G0W0 from HSE06 gives rock-salt LaP (geometry optimized with r2SCAN) a theoretical E$_{gap}$ of 0.16 eV.
r2SCAN gives beta-AgI (No. 186) a B$_0$ of 29 GPa. As measured, it has a bulk modulus of 24 GPa (B4, 295 K).
r2SCAN+rVV10 predicts that C14 HfMn$_2$ (No. 194) (remark: in its own antiferromagnetic order) has a magnetization M of 0.00 Bohr magnetons per atom.
MS2 predicts that C40 TaSi2 (P6422) has a magnetization M of 0.00 Bohr magnetons per atom.
CAM-B3LYP gives CsNbB$_2$O$_6$ (No. 31) (geometry optimized with r2SCAN) a theoretical direct band gap of 8.30 eV.
vdW-DF2 predicts that LaV2Al20 (Fd-3m) has a volume per atom of 17.5 Å³/atom. As measured, it has a volume of 16.99 Å³/atom (293 K, diffraction).
r2SCAN gives B2 TiRu a volume per atom of 14.5 Å³/atom. As measured, it has a volume of 14.42 Å³/atom (diffraction).
rev-vdW-DF2 gives Mg$_{10}$Si$_3$O$_{14}$(OH)$_4$ (No. 34) an E$_{form}$ of -2.63 eV per atom. In the lab, Mg10Si3O14(OH)4 (superhydrous B, Pnnm) shows a formation enthalpy of -9328 kJ/mol (298 K, drop-solution calorimetry).
vdW-DF-cx gives LiH (No. 225) a theoretical E$_{gap}$ of 3.12 eV.
LAK gives Yb$_2$Ti$_2$O$_7$ (No. 227) a lattice parameter along the a axis of 10.093 Å. Experimentally, Yb2Ti2O7 (Fd-3m) has a = 10.003 Å (cubic pyrochlore, 15 K, neutron powder diffraction).
PBE gives Pr$_3$Ga$_3$Ge$_2$O$_{10}$S$_3$ (No. 190) a volume per atom of 16.1 Å³/atom.
LAK predicts that MnBr$_2$ (No. 164) has an E$_{form}$ of -1.28 eV per atom. Experimentally, it has a formation enthalpy of -379 kJ/mol (trigonal, 298 K).